Crystal & Symmetry & Case & experiment & Functional & Remark & Calculated bandgap energy [eV] \\
\hline
Cl$_{4}$CsK$_{2}$Tl & P2/m, monoclinic & (001) in-plane biaxial strain of +2.4% & - & HISS & - & 5.49 \\
CdAl2SnO6 & P-3m1 & - & - & optB88-vdW & - & 0.00 \\
ordered Ga$_{0.25}$Al$_{0.75}$N & R-3m, rhombohedral & - & Ga0.25Al0.75N (alloy, P63mc): band gap = 5.2 eV (film, doped, 295 K, photoluminescence) & HSE06 & - & 4.56 \\
ZnMoN2 & P63mc & +3% biaxial strain in the (10-10) plane & - & HSE06 & doubtful & 0.29 \\
CrTi$_{4}$ & I4/m, tetragonal & - & - & HSE06 & - & 0.00 \\
Se$_{4}$Te$_{3}$Y$_{4}$ & C2/m, monoclinic & - & - & HSE06 & - & 2.16 \\
Al$_{3}$CuNb$_{2}$ & R-3m, rhombohedral & - & - & HISS & - & 0.00 \\
Nb$_{2}$O$_{6}$Pb & C2/m, monoclinic & - & - & HSE06 & - & 3.71 \\
Au$_{2}$CsF$_{8}$Rb & Imm2, orthorhombic & - & - & HSE06 & - & 4.49 \\
CGe$_{2}$Sn$_{3}$ & I-4m2, tetragonal & - & - & HSE06 & - & 0.00 \\
Ca4TeSF4 & C2/m & - & - & LDA & - & 1.92 \\
BaBrClH & Pm, monoclinic & - & - & r²SCAN & - & 5.63 \\
Cd$_{4}$MgSeTe$_{4}$ & Imm2, orthorhombic & - & - & HSE06 & - & 1.65 \\
BeZnSeTe & Pmm2 & +2.4% uniaxial strain along [001] & - & DD-r2SCANH & doubtful: the step to a band edge, which was taken from another method's bands, may not hold here & 2.59 \\
CaO$_{3}$Sn & Imma, orthorhombic & - & CaO3Sn (orthorhombic perovskite, Pnma): band gap = 4.4 eV & HSE06 & - & 4.01 \\
CaPb$_{2}$SSe$_{2}$SrTe & Pm, monoclinic & - & - & r²SCAN & - & 1.92 \\